Computed values

1. Sr2AsI (R-3m, no. 166): HISS elastic Debye temperature 204.3 K
2. ZrCoNi (Cmcm, no. 63): HSE06 elastic Debye temperature 366.0 K
3. Hf2O (P-3m1, no. 164): r2SCAN elastic Debye temperature 386.5 K
4. SrCd2YTe4 (P2/m, no. 10): HSE06 elastic Debye temperature 165.1 K
5. TiMoGe2Si2 (F222, no. 22): PBEsol elastic Debye temperature 551.7 K
6. NbIrSi (Pnma): r2SCAN elastic Debye temperature 457.1 K
7. Cu3PSe4 (I-42m): r2SCAN elastic Debye temperature 286.9 K
8. La5P4S (Immm, no. 71): r2SCAN elastic Debye temperature 332.0 K
9. Sr3GeH2 (Cmcm): PBEsol elastic Debye temperature 255.9 K
10. Cs2InH5 (P4/mmm): PBEsol elastic Debye temperature 217.2 K
11. Al2BNP2 (Cm, no. 8): SevenNet-l3i5 (machine-learned potential) elastic Debye temperature 580.8 K
12. NaBiHf2O6 (C2/m, no. 12): PBEsol elastic Debye temperature 280.7 K
13. RuAl2 (Fddd, no. 70): HISS elastic Debye temperature 626.8 K; vs experiment: Debye temperature 520 K (orthorhombic TiSi2 type, ceramic, from elastic constants, ultrasonic pulse echo)
14. ScSiO (R-3m, no. 166): HSE06 elastic Debye temperature 632.8 K
15. CaIrInSn (Cmc21), at 2 GPa: r2SCAN elastic Debye temperature 261.7 K
16. Mg2Pt9Ir (P4/mmm, no. 123): PBEsol elastic Debye temperature 308.2 K
17. CdZn3S3Se (P3m1, no. 156): PBEsol elastic Debye temperature 287.1 K
18. Nb2NiBi (P21/m, no. 11): PBEsol elastic Debye temperature 229.9 K
19. Pb3CdBi (P21/m, no. 11), cell parameters taken from In3CdBi: PBEsol elastic Debye temperature 126.8 K
20. Co3PdGe4 (C2/m, no. 12): r2SCAN elastic Debye temperature 393.4 K
21. Mg2HgZnS4 (R3m): PBEsol elastic Debye temperature 258.6 K
22. SrMg2PbTe4 (P2/m, no. 10): PBEsol elastic Debye temperature 211.3 K
23. PbSiOSe2 (P212121, no. 19): HSE06 elastic Debye temperature 195.5 K
24. Mg2GeS4 (P-3m1), on the lattice of Mg2SiS4: PBEsol elastic Debye temperature 377.1 K
25. Na2FeH4 (I4/mmm, no. 139): PBEsol (remark: doubtful) elastic Debye temperature 557.0 K
26. MoPt2Al4 (R-3m, no. 166): PBEsol elastic Debye temperature 380.6 K
27. SrNiPdSi (P-3m1, no. 164): PET-OMat-S (machine-learned potential) elastic Debye temperature 248.3 K
28. Mg2PN3 (Cmc21, no. 36): PBEsol elastic Debye temperature 793.4 K
29. SrLiSb (P63/mmc, no. 194): optPBE-vdW elastic Debye temperature 276.5 K
30. Pd2Ni2SnGe (C2/m, no. 12): PBEsol elastic Debye temperature 245.2 K
31. TaPtGe (P21/m, no. 11): HSE06 elastic Debye temperature 306.1 K
32. Au2Se (P-3m1): r2SCAN elastic Debye temperature 166.3 K